When Ba4SeTe3 (Cmmm) (-0.8% biaxial strain in the (001) plane) is calculated with revM11, the calculated minimum direct band gap is 6.688 eV.
We ran hybrid DFT (HSE06) on CaHfSb (P4/nmm) and found that its calculated band gap is 0.0 eV.
We ran HSE12s on Hf6Se3Te (Amm2) (remark: doubtful: it includes the strain energy of another functional's geometry) and found that its ΔH_mix relative to Hf3Te2 (I4/mmm) and Hf3Se2 (I4/mmm) is 5.969 meV atom⁻¹.
We ran MS-B86bl on As2Ga4NP (R3m) and found that its formation energy per atom is -0.1 eV per atom.
When Ge3C5 (P1) is calculated with MACE-MPA-0 (machine-learned potential), the lowest zone-center optical phonon frequency (negative if imaginary) is 111.5 cm⁻¹.
When Be2LiNaSb2 (P-3m1) (+1.2% uniaxial strain along [11-20]) is calculated with AM05, the calculated minimum direct band gap is 1.269 eV.
Measurements on CsIO3 (R3m) find a volume of 20.37 Å³/atom (296 K, diffraction). We ran optPBE-vdW on CsIO3 (R3m) and found that its V/N is 21 A^3/atom.
When AsB (F-43m) is measured, the band gap is 1.8 eV (approximate value). We ran hybrid DFT (HSE06) on cubic AsB and found that its calculated band gap is 1.8 eV.
When Pd9TaV2 (P-3m1) is calculated with LAK, the net spin moment is 0.3 μB/atom.
When Al4InLa2Sn3 (Amm2) is calculated with hybrid DFT (HSE06), the formation energy per atom is -0.3 eV per atom.
We ran DFT (r2SCAN) on BiInO2 (P6_3/mmc) (-2.4% biaxial strain in the (11-20) plane) and found that its V/N is 16 A^3/atom.
We ran DFT (PBEsol) on Ag2SSe3SiZn (P1) and found that its formation energy per atom is -0.4 eV per atom.